Simulation summary

Au2SrBa3O (space group #67); MACE-MPA-0 (machine-learned potential); formation energy from the elements: -1.17 eV atom⁻¹
MgCd2Sn2Se5 (space group R-3m); DFT (r2SCAN); arithmetic mean of the Voigt and Reuss shear moduli: 28.61 GPa; Young's modulus (Voigt–Reuss–Hill average): 74.37 GPa; elastic stiffness c11: 98.82 GPa; elastic stiffness c12: 42.07 GPa; elastic stiffness c13: 44.73 GPa
Sr3Ga3Ge2TaO14 (space group #150), (0001)-plane biaxial strain: +3%, cell clamped out of plane; hybrid DFT (HSE06); avg. NN distance rNN: 1.908 Å; minimum first-shell distance around Ge: 1.715 Å; maximum first-shell Ge–neighbour separation r_max: 1.777 Å
PdPt2Sb2 (space group R-3m); SG4; formation energy from the elements: -0.40 eV atom⁻¹
MgCd3Se2Te2 (space group P3m1); DFT (r2SCAN); volume: 31.7 Å³ per atom
ordered In0.6Al0.4P0.2Sb0.8 (space group #5); AM05; electron effective mass: 0.04 m0
Pu2SOF2 (space group #115), P-4m2 atomic arrangement with 33% mixed pairs; hybrid DFT (HSE06); magnetic moment: 1.67 μB/atom
Ta3ZnN (space group Cmcm); DFT (r2SCAN); volume: 14.1 Å³ per atom
ordered Nb0.5Ta0.5CrC2 (space group #166); DFT (r2SCAN) (remark: doubtful); volume: 10.2 Å³ per atom
ordered Mg0.5Cd0.5Se (space group #115); hybrid DFT (HSE06); bulk modulus B0: 50 GPa
NbKO3 (space group #221), P = 4 GPa; LAK (remark: doubtful); directionally averaged hole effective mass (harmonic mean): 1.557 m0
TaW2S2Se2Te2 (space group #156); rev-vdW-DF2; theoretical E_gap: 0.00 eV
CsCuF6 (space group R-3), +1% biaxial strain in the (10-10) plane; hybrid DFT (HSE06); electron effective mass: 3.48 m0
wurtzite GeC, (0001)-plane biaxial strain: -2.25%, cell clamped out of plane; GW (G0W0 from PBE); theoretical min. direct gap: 4.618 eV
ordered Ta0.5Nb1.5CN (space group #156); HSE12+SOC; density of states N(E) averaged over approximately EF ± 0.2 eV: 0.370 states/eV per atom
K6AsBi (space group #187), biaxial ε∥ = +0.5%, (10-10) plane; SevenNet-l3i5 (machine-learned potential); volume: 43.1 Å³ per atom
In4Au5AgSb4 (space group #2), biaxial ε∥ = +0.5%, (100) plane; DFT (r2SCAN); density of states N(E) averaged over approximately EF ± 0.4 eV: 0.369 states/eV per atom; elastic strain energy: 0.343 meV atom⁻¹; mean biaxial stress (tension positive): 0.447 GPa
Ni3Mn (space group #139); hybrid DFT (HSE06); magnetic moment: 1.47 μB/atom; vs experiment: Ni0.75Mn0.25 (Pm-3m): saturation moment per atom = 1.02 μB (atomically ordered)
Ca2PH (space group #129); hybrid DFT (HSE06); bulk modulus B0: 54 GPa
RuPt2Ni2Si5 (space group P4mm); PET-OMat-S (machine-learned potential) (remark: without LO-TO splitting); highest optical phonon frequency at Γ: 378 1/cm
VCoO4 (space group #65), biaxial ε∥ = -1%, (100) plane; DFT-PBEsol; theoretical E_gap: 0.00 eV
Cl (space group Cmce); rev-vdW-DF2; E − E(I-43m): -138.3 meV atom⁻¹
In4Ni2Co (space group #166); DFT-PBEsol; formation energy from the elements: 0.03 eV atom⁻¹
Sn2NiCo6Si2 (space group #156); DFT (r2SCAN); density of states N(E) averaged over approximately EF ± 0.4 eV: 0.659 states/eV per atom; DOS spin polarization near EF: -33.25 %; largest local magnetic moment (spin contribution): 1.663 μ_B
Rh3Ti (space group #221); DFT (r2SCAN); density of states N(E) averaged over approximately EF ± 0.2 eV: 0.864 states/eV per atom; average electron speed at the Fermi level: 4.241 10⁵ m/s
SnPt5Mg (space group #123); DFT (r2SCAN); volume: 17.0 Å³ per atom
GaCu3Te4 (space group #121); vdW-DF-cx; density of states N(E) averaged over approximately EF ± 0.2 eV: 0.609 states/eV per atom
Cu2AgO4 (space group #74), biaxial ε∥ = -1%, (010) plane; DFT (r2SCAN); volume: 12.5 Å³ per atom
Cu3AsSe3 (space group #161); DFT-PBEsol (remark: doubtful: the gap is so narrow that the bands may be inverted); directionally averaged hole effective mass (harmonic mean): 1.103 m0
Cu2NiCo2 (space group #12); PET-OMat-S (machine-learned potential); bulk modulus B0: 170 GPa
Ge; DFT (r2SCAN); νH: 0.196; Vickers hardness (empirical model): 8.168 GPa; isotropic aggregate VP: 5.209 km s⁻¹; transverse sound velocity vt of the polycrystalline aggregate: 3.203 km s⁻¹; Debye characteristic temperature from elastic data: 370.7 K; vs experiment: Poisson's ratio = 0.278 (cubic), Knoop hardness = 7.65 GPa, longitudinal speed of sound = 5.41 km/s, transverse speed of sound = 3.207 km/s (cubic, 0 K), Debye temperature = 374 K (pure)
15R-SiC, -1.6% axial strain in the [1-100] direction; mBJ; theoretical E_gap: 2.69 eV; vs experiment: unstrained SiC (15R, R3m): band gap = 3.0 eV (indirect)